crystal, symmetry, system, theory, remark, result, measured
Sn4Si4C5Ge3, "Pm, monoclinic", "biaxial ε∥ = -0.75%, (100) plane", r²SCAN, -, volume per atom 16.8 Å^3/atom, -
tetradymite-type Sb2SeTe2, -, "(0001) biaxial strain, ε∥ = +2.25%, ε⊥ = 0", PBE+D3(BJ), -, lowest Γ-point phonon frequency excluding acoustic modes (imaginary reported as negative) 45.81 cm-1, -
Pd-Hg-Pb compound PdHgPb4, "I422, tetragonal", "ε_[001] = +1%, uniaxial", rSCAN, -, "near-Fermi-level density of states (DOS, window half-width ≈ 0.2 eV) 0.395 states/eV per atom", -
K2Na2H4SeS3, Cm, +4.5% shear strain between [100] and [010], HSE03, -, calculated direct band gap 3.714 eV, -
wurtzite LiCl, -, +1.6% axial strain along [0001] at fixed cross-section, GGA-PBEsol, -, average high-frequency dielectric constant 2.475, unstrained LiCl (Fm-3m): electronic permittivity = 2.75 (optical)
AlBiO3 (aluminum bismuth oxide), "R-3, rhombohedral", "biaxial ε∥ = +2.4%, (0001) plane", r²SCAN+D4, -, volume per atom 14.3 Å^3/atom, -
Zr4Se3S, Pm-3m, -, rev-vdW-DF2, -, B0 118 GPa, -
TiTa2Si6 (titanium tantalum silicide), "C222, orthorhombic", -, PET-OMat-S (machine-learned potential), -, volume per atom 14.5 Å^3/atom, -
Lu4Fe3C6 (lutetium iron carbide), "R-3m, rhombohedral", -, GGA-PBE, -, E_f 0.48 eV/atom, -
Zr3NbO8 (zirconium niobium oxide), "Pmm2, orthorhombic", -, GGA-PBEsol, -, E_f -3.26 eV/atom, -
6H-SiC, "P63mc, hexagonal", -, GGA-PBE, -, calculated band gap Eg 2.02 eV, "band gap = 3.0 eV (6H, 298 K)"
chalcopyrite CuGaTe2, -, -, PBE0, -, calculated band gap Eg 1.75 eV, band gap = 1.24 eV (chalcopyrite)
SnGePb4, "P3m1, trigonal", -, LAK, -, "near-Fermi-level density of states (DOS, window half-width ≈ 0.2 eV) 0.235 states/eV per atom", -
Ti3IrSi4, Pm, +0.5% biaxial strain in the (001) plane, GGA-PBE, -, volume per atom 14.7 Å^3/atom, -
Hf2Si2SeS, "P4mm, tetragonal", "ε_[001] = +0.5%, uniaxial", rev-vdW-DF2, -, volume per atom 17.4 Å^3/atom, -
Ba2ZrSnO6, P4/mmm, +2.4% biaxial strain in the (001) plane, DFT-LDA, -, calculated direct band gap 1.875 eV, "unstrained BaZr0.5Sn0.5O3 (alloy, Pm-3m): band gap = 4.2 eV (UV-vis diffuse reflectance at room temperature)"
MoGeSi, "I4mm, tetragonal", "biaxial ε∥ = -1%, (001) plane", LDA (VWN), -, "near-Fermi-level density of states (DOS, window half-width ≈ 0.2 eV) 0.147 states/eV per atom", -
Ba2ZrTiO6 (barium zirconium titanium oxide), "Pmm2, orthorhombic", "ε_[001] = +1.5%, uniaxial", rigid-ion Morse (force field), doubtful, volume per atom 14.0 Å^3/atom, -
ZrGeO4, "P-4m2, tetragonal", -, GGA-PBEsol, -, lowest Γ-point phonon frequency excluding acoustic modes (imaginary reported as negative) -79.22 cm-1, -
Ho3Mn11C4, Cmmm, -, GGA-PBE, -, volume per atom 12.2 Å^3/atom, -
Sr2HgCrS4 (strontium mercury chromium sulfide), "P4/mmm, tetragonal", sheared by +3% between the [001] and [100] axes, GGA-PBEsol, doubtful, me* 0.53 m0, -
As, Pm-3m, -, PBE+D3(BJ), -, B0 86 GPa, As (R-3m): bulk modulus = 59 GPa
trigonal GeSb4Te7, -, "biaxial ε∥ = +2%, (0001) plane", PBE0@PBE, "doubtful: the step to a band edge, which was taken from another method's bands, may not hold here", calculated direct band gap 0.626 eV, -
MgCu2-type LaAl2, -, -, GGA-PBEsol, -, G_VRH 48.32 GPa; aggregate Young's modulus Y (VRH) 118.3 GPa; c11 145.9 GPa; c12 34.42 GPa; c44 43.92 GPa; νH 0.225, C11 = 144 GPa